SrPdO2 in Cmcm | r2SCAN | volume: 15.2 Å³ per atom
NiHfWO6 in P42nm, #102 | r2SCAN+U | volume: 11.4 Å³ per atom
(AsCl3)(BrCl) in P1 | r2SCAN+D4 | volume: 31.9 Å³ per atom
UO2(OH) in I4/m, #87 | r2SCAN+U | volume: 14.8 Å³ per atom
KNi2F6 in P4/mmm, #123 | r2SCAN+U | volume: 12.9 Å³ per atom
β-sodium gallate | r2SCANh | volume: 13.0 Å³ per atom [observed: volume 13.12 Å³/atom (diffraction)]
thallium(I) orthovanadate in P213, #198 | r2SCAN | volume: 19.3 Å³ per atom
Cs3RuO4 in Imm2, #44 | r2SCAN+rVV10 | volume: 23.8 Å³ per atom
BiOsS in P21/c, #14 | r2SCAN+rVV10 | volume: 19.6 Å³ per atom
RbAu2Br7 in C2, #5 | r2SCAN+rVV10 | volume: 35.5 Å³ per atom
Rb2KScF6 in R3, #146 | r2SCAN | volume: 19.4 Å³ per atom [observed: Rb2KScF6 (P21/c): volume 18.17 Å³/atom (150 K, diffraction)]
CsFeCrTe2 in I-4m2, #119 | r2SCAN+rVV10 | volume: 29.7 Å³ per atom
Sr2BN2F in Pnma, #62 | r2SCAN | volume: 16.4 Å³ per atom [observed: volume 16.40 Å³/atom (diffraction)]
cubic perovskite CsAuBr3 | r2SCAN | volume: 31.6 Å³ per atom
MoOsB in Pnma | PBE | volume: 12.1 Å³ per atom
SbCH3Cl2 in P21/m, #11 | r2SCAN+D4 | volume: 18.0 Å³ per atom
Eu2SiSe4 in I-42d, #122 | r2SCAN+rVV10 | volume: 31.3 Å³ per atom
CuFeO(AsO4) in C2/c | r2SCAN | volume: 11.8 Å³ per atom
bismuth iodide in Cmcm, #63 | PBE | volume: 52.4 Å³ per atom [observed: BiI3 (R-3): volume 42.23 Å³/atom (diffraction)]
Li3Co2O5 in P-1, #2 | r2SCAN+U | volume: 8.0 Å³ per atom
Zr2Ta3OsSi2 in P4/mmm | PBE | volume: 18.0 Å³ per atom
beta-disodium disulfide | r2SCAN+rVV10 | volume: 21.5 Å³ per atom [observed: Na2S2 (R-3m): volume 26.23 Å³/atom (diffraction)]
Li3Ga2H8(BH4) in P2/c, #13 | r2SCAN | volume: 10.6 Å³ per atom
Lu2BiZrO4 in P4/mmm, #123 | r2SCAN | volume: 15.7 Å³ per atom
ScCoNiAl in F-43m | r2SCAN | volume: 13.6 Å³ per atom
Ca7Mg6 in P6/mmm | r2SCAN | volume: 33.1 Å³ per atom
Sr3Mn2Cu2As4 in Immm | r2SCAN | volume: 22.4 Å³ per atom
HfTi2S6 in P-31m, #162 | r2SCAN+D4 | volume: 20.6 Å³ per atom
CaMn7O12 in Im-3 | r2SCAN+U | volume: 10.1 Å³ per atom [observed: CaMn7O12 (R-3): volume 10.01 Å³/atom (293 K, diffraction)]
BaCuZnAs2 in I-4m2, #119 | r2SCAN | volume: 21.9 Å³ per atom
NaCu2Mo2Cl9 in P-6, #174 | r2SCAN | volume: 23.7 Å³ per atom
KNi5Sb2 in R-3m | r2SCAN+rVV10 | volume: 17.9 Å³ per atom